Calculated properties

GaAl5As6 (Pmm2), +3% biaxial strain in the (001) plane
functional: PBE+D4
calculated direct gap E$_g$,dir: 1.010 eV

GeSiSb2O (Cc)
functional: DFT-PBEsol
G$_{Hill}$: 16.00 GPa
polycrystalline Young's modulus (Hill): 38.51 GPa
ν$_H$: 0.203
v$_L$ (polycrystal): 2.919 km s⁻¹
speed of sound (shear waves, polycrystal): 1.782 km s⁻¹
Debye characteristic temperature from elastic data: 203.8 K

cubic ZrO2 (Fm-3m)
functional: DFT-HSE06
calculated band gap E$_g$: 5.03 eV
experimental value: band gap = 5.8 eV (cubic fluorite, indirect)

RbBe$_2$BO$_3$F$_2$ (R32)
functional: DFT-r2SCAN
remark: without LO-TO splitting
highest phonon wavenumber at q = 0 (without LO–TO splitting): 1306 cm^-1

InGaTe$_2$ (I222)
functional: rSCAN
calculated band gap E$_g$: 0.21 eV

bcc Fe (Im$\bar{3}$m), biaxially strained by +1.5% in the (111) plane
functional: DFT-PBEsol
average volume per atom: 11.0 Å³/atom
experimental value: unstrained Fe (Im-3m): volume = 11.73 Å³/atom (diffraction)

PbPd$_2$O$_3$ (Cmmm), P = 12 GPa
functional: SCAN
calculated band gap E$_g$: 0.00 eV

cubic SrTiO$_3$, uniaxial strain ε = +0.8% along [110]
functional: PET-MAD-S 1.6 (machine-learned potential)
energy difference ΔE with respect to the unstrained lattice: 0.662 meV atom⁻¹
σ (uniaxial, tension positive): 2.216 GPa

WMoSeTe$_3$ (P$\bar{3}$m1)
functional: RPBE
effective mass of electrons: 0.52 m_e

Ag
functional: optB88-vdW
average volume per atom: 17.5 Å³/atom
experimental value: volume = 17.05 Å³/atom (293 K, diffraction)

SnSi$_4$C$_5$ (R3m), uniaxial strain ε = -0.8% along [0001]
functional: DFT-PBE
⟨ε$_⊥$⟩: 0.090 %

Hf4WC5 (R-3m), -1% biaxial strain in the (0001) plane
functional: DFT-PBEsol
out-of-plane strain ε$_⊥$ for the (0001) orientation: 0.619 %

AlB3N3P (Cm), +1% biaxial strain in the (001) plane
functional: GFN1-xTB (tight binding)
remark: doubtful
directional harmonic mean hole mass ⟨1/m$_h$*⟩⁻¹: 0.501 m_e

LiNi$_2$F$_6$ (P4$_2$nm)
functional: PBE+U
E$_f$: -2.36 eV/atom

Bi-IV (Cmce)
functional: PET-OMAD-S (machine-learned potential)
average volume per atom: 30.8 Å³/atom
experimental value: Bi (R-3m): volume = 35.07 Å³/atom (78 K, diffraction)

Er$_2$CuAl$_3$ (R$\bar{3}$m), uniaxial strain ε = +1.6% along [0001]
functional: DFT (LDA)
average DOS within approximately ±0.2 eV of the Fermi level: 3.945 states/eV per atom
spin polarisation near the Fermi level: -86.05 %
maximum atom-resolved spin moment: 2.396 μ_B
energy difference ΔE with respect to the unstrained lattice: 1.630 meV atom⁻¹
σ (uniaxial, tension positive): 2.003 GPa

In$_5$Ga$_3$Se$_8$ (C2)
functional: DFT-PBEsol
calculated direct gap E$_g$,dir: 0.611 eV

AuBiS4 (P2/m)
functional: DFT-PBEsol
E$_f$: -0.10 eV/atom

AuCuSb (P4/nmm), lattice parameters set to AuCuAs values
functional: DFT-PBEsol
average DOS within approximately ±0.2 eV of the Fermi level: 0.286 states/eV per atom

W$_3$Re (Immm), uniaxial strain ε = -1.6% along [010]
functional: SCAN
average DOS within approximately ±0.2 eV of the Fermi level: 0.578 states/eV per atom
mean Fermi speed: 6.757 10⁵ m/s

FeOCl, 2D slab
functional: DFT-PBEsol
remark: doubtful
average DOS within approximately ±0.2 eV of the Fermi level: 0.946 states/eV per atom

γ-Ge3N4 (Fd-3m)
functional: DFT-PBE
ε(0): 16.3
experimental value: Ge3N4 (amorphous): static permittivity = 8 (film, vapor deposited, average over growth temperatures)

LaCo3Ga2 (P6/mmm)
functional: DFT-PBE
lattice parameter a: 9.180 Å
length of lattice vector c: 3.852 Å
experimental value: a = 8.892, c = 4.176 Å (HoNi2.6Ga2.4 type)

Sb$_2$Se$_2$Te, 2D slab, ε$_{biax}$ = +0.75% in plane
functional: HSE06+D3(BJ)
remark: doubtful
electron affinity: 4.78 eV